First-principles data

[diffusion Monte Carlo on cohesion (with LDA's fixed nodes, against r2SCAN)] SrCaSi (Pnma): diffusion Monte Carlo correction to the cohesive energy = -0.15 eV per atom
[r²SCAN] Ag6Ga5(401) surface (Cm): surface formation energy = 0.62 J m⁻²
[r²SCAN] Dy3Co2Si3 (Cmcm) (remark: 4f moments left out): largest atom-resolved magnetic moment = 1.15 μ_B, μ_0M = 0.00 T, magnitude of the spin polarization at the Fermi level = 0.00 %, E(lowest non-FM order) − E(FM) = -6 meV per magnetic atom
[a Pourbaix diagram (r2SCAN+rVV10, with tabulated energies of ions and oxides)] kolbeckite (ScPO4·2H2O), pH: 7: thermodynamic driving force for aqueous decomposition at pH 7 and a potential of 1.23 V = 0.00 eV per atom, fraction of non-O, non-H atoms dissolved or released as gas at pH 7 and 1.23 V = 0.00 %, volume of oxygen-bearing solid decomposition products relative to the original volume at 1.23 V and pH 7 = 0.0
[r²SCAN] AcNb4O6 (P4/mmm): net magnetization = 0.00 μB per atom
[r2SCAN+DMFT at 600 K with a fixed double counting, paramagnetic] CoSn3 (I41/acd): gap in the paramagnetic DMFT spectral function = 0.0 eV, DFT+DMFT mass enhancement factor = 1.26, DMFT electronic specific heat coefficient per formula unit = 5.4 mJ/(mol K²), largest equal-time local moment ⟨m_z²⟩^(1/2) from dynamical mean-field theory (DMFT) = 1.38 μ_B, largest screened local moment along one axis from paramagnetic DMFT = 0.16 μ_B [expt.: CoSn3 (phase not stated): band gap = 0 eV (metallic, no gap)]
[G₀W₀@r2SCAN (with r2SCAN's spin-orbit coupling added)] SrH4P2O6 (P-1): smallest direct bandgap in single-shot GW (G₀W₀) with spin–orbit effects = 10.39 eV, calculated G0W0+SOC direct–fundamental gap difference = 0.04 eV
[r2SCAN+U, at 300 K with vibrations] Mo2O3 (R-3c): finite-temperature volume V at room temperature (r²SCAN+U, vibrations included) = 12.12 Å³ per atom
[r²SCAN] LaPd2Al2(110) surface (P4/nmm): surface formation energy = 1.38 J m⁻²
[AFQMC on the volume (with the RPA's size correction)] Ga2SiSe (I-42d): B_0 (AFQMC) = 67.8 GPa, AFQMC atomic volume = 22.92 Å³ per atom, auxiliary-field quantum Monte Carlo correction to the volume = -1.0 %
[r2SCAN+U fit to orders] CrOF3 (P41): magnon bandwidth from energy mapping = 22 meV, Curie–Weiss temperature Θ_CW from exchange parameters fitted to magnetic orderings = 22 K, Curie temperature T_C in the mean-field approximation (energy-mapping method) = 22 K, spin-wave stiffness constant from a fit to the energies of magnetic configurations = 31 meV Å²
[r²SCAN] Li4MgGe(01-14) surface (P-3m1): WF = 3.28 eV
[r²SCAN] Ti3NbAl2 (P-3m1): shear modulus μ = 68.3 GPa, Young's modulus E = 174 GPa
[r²SCAN] Rb2NaAsF6 (Fm-3m): shear modulus μ = 24 GPa, Young's modulus E = 62 GPa
[r2SCAN+rVV10] ScCl3 (C2/m): net magnetization = 0.00 μB per atom
[r²SCAN] BiMgO3(01-12) surface (R3) (remark: may be polar): surface formation energy = 0.65 J m⁻²
[PBEsol+DMFT at 600 K with a fixed double counting, paramagnetic] Ti3CBi (Cmcm): gap in the paramagnetic DMFT spectral function = 0.0 eV, DFT+DMFT mass enhancement factor = 1.20, DMFT electronic specific heat coefficient per formula unit = 9.0 mJ/(mol K²), largest equal-time local moment ⟨m_z²⟩^(1/2) from dynamical mean-field theory (DMFT) = 1.63 μ_B, largest screened local moment along one axis from paramagnetic DMFT = 0.14 μ_B
[r2SCAN+U] GdY3V4O16 (C222): shear modulus μ = 52 GPa, Young's modulus E = 138 GPa
[the RPA on a reaction (on r2SCAN's orbitals)] Y2IrCu (P21/m): ΔE(RPA) for releasing Y(s) = 0.82 eV per Y atom
[r2SCAN+rVV10] Bi-II: ratio of the DOS at E_F to the average DOS on the emptier side = 1.11, average electronic DOS on the emptier side of E_F = 0.46 per eV per atom
[r²SCAN] In2SnTe (I-42d), (110) surface: surface formation energy = 0.38 J m⁻²
[r2SCAN+rVV10] anorpiment (As2S3) (P-1): atomic volume = 24.7 Å³ per atom [expt.: volume = 24.42 Å³/atom (diffraction)]
[r2SCAN+U] CrF3 (R-3c): density ρ = 3.90 g/cm^3, energy relative to competing phases = -209 meV/atom [expt.: density = 3.8 g/cm³ (288 to 298 K)]
[r²SCAN] Li6PdZn2(21-31) surface (R-3m): WF = 2.74 eV
[r2SCAN+rVV10] KHS3(10-2) surface (P21): surface formation energy = 0.32 J m⁻²
[r²SCAN] Ba2CuOsO6 (I4/m): atomic volume = 13.4 Å³ per atom
[diffusion Monte Carlo on cohesion (with LDA's fixed nodes, against r2SCAN)] tetragonal Rb2KScF6: diffusion Monte Carlo correction to the cohesive energy = 0.06 eV per atom
[r²SCAN] Sr2Mg2P3 (C2/m): density ρ = 3.12 g/cm^3, energy relative to competing phases = 32 meV/atom, cohesive energy = 3.60 eV per atom
[HSE] zinc-blende ZnO: atomic volume = 11.9 Å³ per atom [expt.: ZnO (P63mc): volume = 11.90 Å³/atom (293 K, diffraction)]
[r²SCAN] PbZn2F6 (P-31m): density ρ = 5.79 g/cm^3, energy relative to competing phases = 10 meV/atom, cohesive energy = 3.80 eV per atom
[AFQMC on the volume (with the RPA's size correction)] Ba2O(SeO4) (C2/m): AFQMC atomic volume = 18.28 Å³ per atom, auxiliary-field quantum Monte Carlo correction to the volume = -2.2 %, B_0 (AFQMC) = 35.5 GPa
[r2SCAN+rVV10] NaGdCl4 (P-1): atomic volume = 24.8 Å³ per atom